{"formula": "ZnSnPAs", "sg": "#25", "xc": "MACE-MPA-0 (machine-learned potential)", "volume per atom [Å³ per atom]": 24.8}
{"formula": "Hf2TiNbN4", "sg": "#65", "xc": "PET-MAD-S 1.6 (machine-learned potential)", "total-energy difference E − E(ordered P2/m) [meV atom⁻¹]": 5.720}
{"formula": "KBiHf2O6", "sg": "I-42m", "xc": "r²SCAN", "volume per atom [Å³ per atom]": 13.5}
{"formula": "CsPbBr2Cl", "sg": "#123", "case": "(100) biaxial strain, ε = -1.6%", "xc": "SevenNet-0+D3(BJ) (machine-learned potential)", "volume per atom [Å³ per atom]": 39.0}
{"formula": "ordered Cd0.5Zn0.5O", "sg": "#156", "case": "(0001) biaxial strain, ε = +2.25%", "xc": "r²SCAN", "calculated minimum direct energy gap [eV]": 0.403}
{"formula": "AuAg9InBi", "sg": "Pm", "xc": "GGA-PBE", "calculated E_gap [eV]": 0.00}
{"formula": "Sr2CuO2Br2", "sg": "#139", "xc": "PBE+D3(BJ)", "N(E) within ~0.2 eV of EF [states/eV per atom]": 0.129}
{"formula": "MnGa4", "sg": "#229", "case": "-3% uniaxial deformation along [110], cell otherwise fixed", "xc": "GGA-PBE", "calculated E_gap [eV]": 0.00, "experiment": "unstrained MnGa4 (Im-3m): band gap = 0 eV (a metal, no gap)"}
{"formula": "MgF2", "sg": "P63/mmc", "xc": "GGA-PBEsol", "calculated minimum direct energy gap [eV]": 5.718, "experiment": "MgF2 (P42/mnm): band gap = 12.0 eV"}
{"formula": "LuFe6Ge3Si3", "sg": "#187", "case": "[0001] axis strained uniaxially by +0.8%", "xc": "GGA-PBE", "N(E) within ~0.4 eV of EF [states/eV per atom]": 0.800, "spin polarization around the Fermi energy [%]": -43.77, "maximum local spin moment [μ_B]": 1.282}
{"formula": "HfRu3AlN3", "sg": "P-6m2", "xc": "PET-OMAD-S (machine-learned potential)", "volume per atom [Å³ per atom]": 11.5}
{"formula": "HfMnGe", "sg": "#189", "case": "+1.5% uniaxial deformation along [0001], cell otherwise fixed", "xc": "r²SCAN", "N(E) within ~0.2 eV of EF [states/eV per atom]": 0.333, "spin polarization around the Fermi energy [%]": 43.69, "maximum local spin moment [μ_B]": 3.134}